Simulation summary

r2SCAN gives RbK2FeO5 (I4/mcm) a crystallographic density D_x of 3.17 g/cm^3 and a crystal binding energy relative to isolated atoms of 3.78 eV atom⁻¹.
PBEsol predicts that AgCoS2 (R-3m) has a total magnetic moment per atom of 0.00 Bohr magnetons per atom.
HSE06 gives PtI3Cl (P-1) a calculated smallest valence-to-conduction band separation at the same k-point of 1.33 eV.
DD-r2SCANH with spin-orbit coupling predicts that NaAuF4 (I4/mcm) has a smallest vertical gap relative to the band gap E_g, both from DD-r2SCANH of 0.00 eV.
When Th7Fe3 (P63mc) is measured, the band gap is 0 eV (a metal, no gap). PBEsol gives Th7Fe3 (P63mc) (compare: elements) a GGA-PBEsol bandgap E_g of 0.00 eV.
r2SCAN gives Na3Fe2O4 (C2/c) a crystallographic density D_x of 3.60 g/cm^3 and a crystal binding energy relative to isolated atoms of 4.28 eV atom⁻¹.
r2SCAN gives RhTe2 (Pa-3) a total magnetic moment per atom of 0.00 Bohr magnetons per atom.
r2SCAN predicts that ZrMoRu2 (Fm-3m) has a largest atom-resolved magnetic moment of 0.52 μB, a net magnetization of 0.25 T, an unsigned degree of spin polarisation at E_F of 61 % and a magnetic energy difference ΔE = E_other − E_FM (lowest-energy other order) of 17 meV per magnetic atom.
r2SCAN gives Li3Y2P3 (R-3m) a calculated bandgap energy of 0.06 eV.
r2SCAN gives Fe2RuP (I-4) a crystallographic density D_x of 8.23 g/cm^3, a signed distance to the hull of all other phases (positive above) of 33 meV per atom, a crystal binding energy relative to isolated atoms of 5.04 eV atom⁻¹ and a D(E_F) of 0.63 per eV per atom.
r2SCAN predicts that Ac2CoVO6 (C2/m) has a total magnetic moment per atom of 0.00 Bohr magnetons per atom.
PBE gives Nd5Tl4 (P63/mcm) (remark: 4f moments left out) a total magnetic moment per atom of 0.00 Bohr magnetons per atom.
HSE06 predicts that CoFe3Al2O8 (Imm2) has an electronic band gap at the HSE06 level of 1.24 eV.
In experiments on Pb2CoTeO6 (Fm-3m), the volume is 12.82 Å³/atom (diffraction). r2SCAN predicts that double perovskite Pb2CoTeO6 (C2/m) has an average volume per atom of 12.9 Å³/atom.
r2SCAN predicts that Y2ZnGe (Amm2) has a largest atom-resolved magnetic moment of 0.16 μB, a net magnetization of 0.10 T, an unsigned degree of spin polarisation at E_F of 24 % and a magnetic energy difference ΔE = E_other − E_FM (lowest-energy other order) of 25 meV per magnetic atom.
r2SCAN predicts that Ba3Ge15Si8 (Pm-3n) has a crystallographic density D_x of 4.85 g/cm^3, a signed distance to the hull of all other phases (positive above) of 110 meV per atom, a crystal binding energy relative to isolated atoms of 4.01 eV atom⁻¹ and a D(E_F) of 0.50 per eV per atom.
r2SCAN+U predicts that Ra3Fe4MoO12 (C2) has a crystallographic density D_x of 5.62 g/cm^3 and a signed distance to the hull of all other phases (positive above) of 19 meV per atom.
r2SCAN predicts that NaGa2Bi2 (P63/mmc) has a crystallographic density D_x of 6.39 g/cm^3, a signed distance to the hull of all other phases (positive above) of 45 meV per atom, a crystal binding energy relative to isolated atoms of 2.39 eV atom⁻¹ and a D(E_F) of 0.38 per eV per atom.
r2SCAN+rVV10 gives VOF2·H2O (Pc) a calculated bandgap energy of 2.02 eV.
r2SCAN+U gives Li5V4O9 (P1) an E_f of -2.46 eV atom⁻¹.
r2SCAN gives monoclinic Rb2KInF6 a crystallographic density D_x of 3.89 g/cm^3, a signed distance to the hull of all other phases (positive above) of -14 meV per atom and a crystal binding energy relative to isolated atoms of 4.00 eV atom⁻¹.
Experimentally, MnMoO4 (C2/m) has a density of 4.05 g/cm³ (monoclinic, 298 K). r2SCAN+U predicts that alpha-MnMoO4 has a crystallographic density D_x of 4.14 g/cm^3 and a signed distance to the hull of all other phases (positive above) of 17 meV per atom.
PBE predicts that TbB3O6 (Ibam) (remark: 4f moments left out) has a total magnetic moment per atom of 0.00 Bohr magnetons per atom.
r2SCAN predicts that ScPt4AuGe (P4/mmm) has a K_0 of 196 GPa.
r2SCAN with spin-orbit coupling gives K2CuAs (Cmcm) an energy gap at the r²SCAN level with spin–orbit interaction of 1.36 eV.
PBE predicts that LiMn2F6 (P21/c) has a crystallographic density D_x of 3.55 g/cm^3, a signed distance to the hull of all other phases (positive above) of -1 meV per atom, a crystal binding energy relative to isolated atoms of 4.35 eV atom⁻¹ and a D(E_F) of 0.15 per eV per atom.
r2SCAN+U predicts that Lu5YCr2O12 (P1) has an E_f of -3.56 eV atom⁻¹.
r2SCAN predicts that Be2VN3 (Cmc21) has an average volume per atom of 8.7 Å³/atom.
spin-polarised G₀W₀@HSE06 gives VSbO4 (I41md) (start: HSE06) a HSE06+G0W0 offset of the lowest empty d level above the conduction band minimum of 1.09 eV.
r2SCAN+rVV10 gives Ra3Ba5Pb4 (P-3m1) an average volume per atom of 43.2 Å³/atom.
r2SCAN gives Li10Ag2O7 (I-4m2) a crystallographic density D_x of 3.71 g/cm^3, a signed distance to the hull of all other phases (positive above) of 61 meV per atom and a crystal binding energy relative to isolated atoms of 3.76 eV atom⁻¹.
r2SCAN predicts that Mn2Co2B (Ibam) has a crystallographic density D_x of 7.43 g/cm^3, a crystal binding energy relative to isolated atoms of 4.46 eV atom⁻¹ and a D(E_F) of 0.563 per eV per atom.